PBE predicts that tetragonal europium cobalt silicide (EuCo2Si2) (space group I4/mmm, no. 139) (-1% (001) biaxial strain) has a computed band gap of 0.00 eV. As measured, unstrained EuCo2Si2 (I4/mmm) has a band gap of 0 eV (a metal, no gap).

revPBE gives tetragonal MgCr2O4 (magnesium chromite) (space group I41/amd, no. 141) a computed smallest direct gap of 1.514 eV. Experimentally, MgCr2O4 (Fd-3m) has a band gap of 3.1 eV (nanostructure).

PBE predicts that orthorhombic ordered Ta0.75Nb0.25C (space group Cmmm, no. 65) (+3% strain along [001], no Poisson relaxation) (remark: doubtful) has an energy relative to the unstrained cell of 17.78 meV/atom.

PBEsol gives rhombohedral Cd2S3Se2Zn3 (space group R3m, no. 160) (uniaxially strained by +3% along [0001]) a computed smallest direct gap of 0.985 eV.